Simulation summary

Calculations on LuYAl2O6 (Pmn21) with HSE06 hybrid DFT yield a computed E_g of 7.7 eV.

Calculations on PdPtTe3 (P21/m) with HSE06 hybrid DFT yield a computed E_g of 0.0 eV.

With DD-RSH-CAM with spin-orbit coupling, we obtain for AlTe (aluminium monotelluride) (P63/mmc) a computed E_g of 1.2 eV.

Calculations on Ag2ZnSiSe4 (I-4) with r2SCAN meta-GGA yield a computed E_g of 1.4 eV.

In experiments on BaSi2 (Pnma), the band gap is 1.3 eV. Calculations on trigonal BaSi2 (P-3m1) with HSE06 hybrid DFT yield a computed E_g of 0.0 eV.

Calculations on MgHfB4 (P6/mmm) with r2SCAN meta-GGA yield a computed E_g of 0.0 eV.

With r2SCANh, we obtain for Be12PtSe16Zn3 (I-42m) (non-spin-polarized) a computed E_g of 1.0 eV.

Measurements on Li2MgSnSe4 (Pmn21) find a band gap of 2.62 eV (orthorhombic diamond-like, powder, 300 K, UV-vis-NIR diffuse reflectance). With HSE06 hybrid DFT, we obtain for Li2MgSnSe4 (Pmn21) a computed E_g of 2.6 eV.

With HSE06 hybrid DFT, we obtain for F6GeYb (R-3) a computed E_g of 1.6 eV.

Experiment gives MgSb2O6 (P42/mnm) an optical gap of 4.3 eV (powder, optical). Calculations on MgSb2O6 (magnesium antimonate) (P-31m) with HSE06 hybrid DFT yield a computed E_g of 4.2 eV.

With HSE06 hybrid DFT, we obtain for As2CaIr2 (P3221) a computed E_g of 0.7 eV.

Calculations on Ba3Li4N6Si2 (C2/m) with HSE06 hybrid DFT yield a computed E_g of 2.6 eV.

Calculations on ordered K0.25Na0.75B8P9 (P-4m2) with HSE06 hybrid DFT yield a computed E_g of 2.0 eV.

Calculations on AgBi16Zr15O56 (P1) with HSE06 hybrid DFT yield a computed E_g of 1.5 eV.

Calculations on Si4Th5 (Pnma) with r2SCAN meta-GGA yield a computed E_g of 0.0 eV.

With HSE06 hybrid DFT, we obtain for BiKLa12O24Sn2 (R3) a computed E_g of 1.9 eV.